HSE predicts that MgHg4In2Te8 in I-4m2 has a calculated E$_g$ (direct) of 1.16 eV.
HSE predicts that SrAuO$_2$ in C2/m, monoclinic has a calculated E$_g$ (direct) of 2.92 eV and a calculated electronic band gap E$_g$ with SOC included of 2.79 eV.
Experimentally, Cu2ZnSiTe4 (I-42m) has a band gap of 1.47 eV (tetragonal). HSE predicts that stannite-type Cu$_2$ZnSiTe$_4$ has a calculated E$_g$ (direct) of 1.11 eV and a calculated electronic band gap E$_g$ with SOC included of 0.80 eV.
HSE gives Ag$_2$HgGeSeS$_3$ in P1, triclinic a calculated E$_g$ (direct) of 1.58 eV.
HSEsol gives Rb$_3$Nb(O$_2$)$_4$ in I$\bar{4}$2m, tetragonal a calculated E$_g$ (direct) of 4.79 eV, a density ρ of 4.04 g/cm^3 and an E$_{hull}$ (compound itself excluded from the hull) of 68 meV/atom.
HSE gives AgIr(SO$_4$)$_2$ in C2/m, monoclinic a calculated E$_g$ (direct) of 3.66 eV, a calculated electronic band gap E$_g$ with SOC included of 3.66 eV, a density ρ of 5.19 g/cm^3 and an E$_{hull}$ (compound itself excluded from the hull) of -16 meV/atom.
HSE predicts that Cu$_2$MgIn$_2$S$_5$ in C222$_1$, orthorhombic has a calculated E$_g$ (direct) of 1.60 eV.
r2SCANh predicts that Li$_4$CaP$_2$ in R$\bar{3}$m, rhombohedral has a calculated E$_g$ (direct) of 2.98 eV, a density ρ of 1.86 g/cm^3 and an E$_{hull}$ (compound itself excluded from the hull) of 4 meV/atom.
HSE gives CdInAlTe$_4$ in I$\bar{4}$, tetragonal a calculated E$_g$ (direct) of 2.14 eV.
Experiment gives PbO (Pbcm) a band gap of 2.8 eV (massicot (β), approximate value) and a density of 9.6 g/cm³ (β, orthorhombic (massicot)). Experiment gives PbO (P4/nmm) a smallest direct gap of 2.84 eV (300 K, optical absorption). HSE06+D3 predicts that beta-PbO in Pbcm, orthorhombic has a calculated E$_g$ (direct) of 3.20 eV, a calculated electronic band gap E$_g$ with SOC included of 2.83 eV, a density ρ of 10.02 g/cm^3 and an E$_{hull}$ (compound itself excluded from the hull) of 10 meV/atom.
r2SCAN+U predicts that K$_3$Cr(O$_2$)$_4$ in I$\bar{4}$2m, tetragonal has a calculated E$_g$ (direct) of 2.46 eV.
HSE gives SrLaCl$_5$ in C2/c, monoclinic a calculated E$_g$ (direct) of 5.59 eV.
HSE gives La3ScO6 in Ia-3 a calculated E$_g$ (direct) of 4.17 eV and a calculated electronic band gap E$_g$ with SOC included of 3.92 eV.
r2SCANh predicts that Bi$_2$NiO$_6$ in P4$_2$/mnm, tetragonal has a calculated E$_g$ (direct) of 0.47 eV and a density ρ of 8.53 g/cm^3.
HSE gives Bi3TaO7 in P-1 a calculated E$_g$ (direct) of 3.92 eV.
HSE gives NaPr(CO$_3$)$_2$ in Pmc2$_1$, orthorhombic (remark: 4f levels left out) a calculated E$_g$ (direct) of 6.71 eV and a calculated electronic band gap E$_g$ with SOC included of 6.60 eV.
HSE gives Ba$_2$SrWO$_6$ in C2/m, monoclinic a calculated E$_g$ (direct) of 4.46 eV.
HSE predicts that scheelite ThGeO$_4$ has a calculated E$_g$ (direct) of 6.02 eV.
In the lab, Sr3Ti2O7 (I4/mmm) shows a band gap of 3.14 eV (powder, UV-visible diffuse reflectance). HSE predicts that Ruddlesden–Popper Sr$_3$Ti$_2$O$_7$ has a calculated E$_g$ (direct) of 3.76 eV, a calculated electronic band gap E$_g$ with SOC included of 3.47 eV, a density ρ of 5.08 g/cm^3 and an E$_{hull}$ (compound itself excluded from the hull) of -2 meV/atom.
HSE gives Ca$_2$ZrTiSi$_2$O$_{10}$ in P$\bar{1}$, triclinic a calculated E$_g$ (direct) of 5.12 eV, a calculated electronic band gap E$_g$ with SOC included of 5.08 eV, a density ρ of 3.73 g/cm^3 and an E$_{hull}$ (compound itself excluded from the hull) of 10 meV/atom.
HSE gives Cu$_2$GeTe$_3$ in Cc, monoclinic a calculated E$_g$ (direct) of 0.31 eV and a calculated electronic band gap E$_g$ with SOC included of 0.00 eV.
HSE gives Ga$_2$TeSe$_2$ in Cc, monoclinic a calculated E$_g$ (direct) of 1.15 eV and a calculated electronic band gap E$_g$ with SOC included of 1.09 eV.
HSE gives Ca$_3$MgO$_4$ in Pm$\bar{3}$m, cubic a calculated E$_g$ (direct) of 5.02 eV.
HSE predicts that Sr2CdBi2 in Cmc21 has a calculated E$_g$ (direct) of 0.47 eV.
HSE06+D3 gives Ga$_2$GeSe in I$\bar{4}$2d, tetragonal a calculated E$_g$ (direct) of 1.38 eV, a calculated electronic band gap E$_g$ with SOC included of 1.27 eV, a density ρ of 5.24 g/cm^3 and an E$_{hull}$ (compound itself excluded from the hull) of 10 meV/atom.
HSEsol predicts that spinel MgSc$_2$Te$_4$ has a calculated E$_g$ (direct) of 1.05 eV, a density ρ of 4.82 g/cm^3 and an E$_{hull}$ (compound itself excluded from the hull) of 5 meV/atom.
HSE gives Mg$_2$Ge$_3$O$_8$ in P4$_3$32, cubic a calculated E$_g$ (direct) of 5.36 eV and a calculated electronic band gap E$_g$ with SOC included of 5.32 eV.
HSE predicts that spinel MgRh2O4 in Fd-3m has a calculated E$_g$ (direct) of 3.14 eV, a density ρ of 6.34 g/cm^3 and an E$_{hull}$ (compound itself excluded from the hull) of -64 meV/atom.
HSE predicts that SrAgAsO$_4$ in Cmcm, orthorhombic has a calculated E$_g$ (direct) of 4.13 eV, a density ρ of 5.17 g/cm^3 and an E$_{hull}$ (compound itself excluded from the hull) of 11 meV/atom.
In the lab, CuInSeS (I-42d) shows a band gap of 1.25 eV (powder, diffuse reflectance). r2SCANh predicts that CuInSeS in I212121 has a calculated E$_g$ (direct) of 0.90 eV, a density ρ of 5.28 g/cm^3 and an E$_{hull}$ (compound itself excluded from the hull) of 5 meV/atom.
HSE predicts that BaHgO$_2$ in R$\bar{3}$m, rhombohedral has a calculated E$_g$ (direct) of 4.01 eV and a calculated electronic band gap E$_g$ with SOC included of 3.94 eV.
When RuSbTe (P21/c) is measured, the band gap is 0.5 eV. HSE predicts that arsenopyrite-type RuSbTe has a calculated E$_g$ (direct) of 1.27 eV.